Ga4BN4As (R3m, rhombohedral), at 1 GPa | rev-vdW-DF2 | computed Eg 0.0 eV
chalcopyrite CdGeP2 (I-42d, tetragonal) | HLE17 | computed Eg 1.1 eV [measured: band gap = 1.72 eV]
wurtzite-stannite Cu2CdGeS4 (Pmn21, orthorhombic), -1.6% axial strain in the [001] direction | HSE06 | computed Eg 1.8 eV [measured: unstrained Cu2CdGeS4 (orthorhombic, Pmn21): band gap = 2.05 eV]
USbBi (P4/nmm, tetragonal), under biaxial strain of +3.6% in the (001) plane | PBEsol | computed Eg 0.0 eV
2H-SnS2, +3.6% [1-100]/[11-20] shear strain | HSE06+D3 | computed Eg 2.2 eV [measured: SnS2 (P-3m1): band gap = 2.22 eV (single crystal, n-type, grown by chlorine vapor transport)]
UReB3 (P63/mmc, hexagonal), under biaxial strain of +3.6% in the (0001) plane | mBEEF | computed Eg 0.0 eV
VTi2Si3C6 (P3m1) | optB88-vdW | computed Eg 0.0 eV
BaCu2InSe3S (Cm, monoclinic) | r2SCAN | computed Eg 0.0 eV
Nb2Co3Al3 (P4mm, tetragonal) | v2-sregTM | computed Eg 0.0 eV
AlB2 (P6/mmm, hexagonal), +2.4% [11-20]/[1-100] shear strain | HSE06 | computed Eg 0.0 eV
W2Ru (P-3m1, trigonal) | HSE06 | computed Eg 0.0 eV
Fr4AuBr3 (Cmmm, orthorhombic) | HSE06 | computed Eg 3.6 eV
Sc3Pd2Zn3Ga (P-6, hexagonal) | HSE06 | computed Eg 0.0 eV
UHg2 (P6/mmm, hexagonal), under biaxial strain of +3.6% in the (0001) plane | HSE06 | computed Eg 0.0 eV
FeIn4 (Im-3m) | LDA | computed Eg 0.0 eV
Ba6Pd5O15 (R32, rhombohedral) | HSE06 (remark: doubtful: a missing or small moment may come from starting with too little spin, or none) | computed Eg 1.3 eV
Mg2ZnHgSe4 (Cm, monoclinic), +2% axial strain in the [100] direction | HSE06 | computed Eg 1.9 eV
C6H4F4Br2As2 (P-1, triclinic) | RS-DDH | computed Eg 4.1 eV
BaLuCuTe3 (Cmcm, orthorhombic) | HSE06 | computed Eg 1.2 eV
In2F3 (C2/m), +1.5% biaxial strain in the (001) plane | r2SCAN | computed Eg 1.3 eV
CrRu2Ir6 (C2/m, monoclinic), under biaxial strain of +1.6% in the (001) plane | HSEsol | computed Eg 0.0 eV
Mg2P2O7 (P21/c, monoclinic), in the unit cell of Fe2P2O7 | r2SCAN0 | computed Eg 8.4 eV
Au2AlGaSe4 (I222, orthorhombic) | r2SCAN0 | computed Eg 2.5 eV
Ca2ScSbO6 (Fm-3m, cubic) | QSGW | computed Eg 7.0 eV